PbCu6O2(SeO3)2Cl5 (C2/m): calculated and measured properties

Density: measured: 4.606 g/cm³ (allochalcoselite, monoclinic, calculated from X-ray cell) | calculated: r2SCAN+rVV10 4.71 g/cm³; r2SCAN+U 4.54 g/cm³; r2SCAN+U+rVV10 4.7 g/cm³
Volume: measured: 17.23 Å³/atom (diffraction); 17.23 Å³/atom (293 K, diffraction) | calculated: r2SCAN+rVV10 16.85 Å³/atom; r2SCAN+U+rVV10 16.9 Å³/atom; r2SCAN+U 17.49 Å³/atom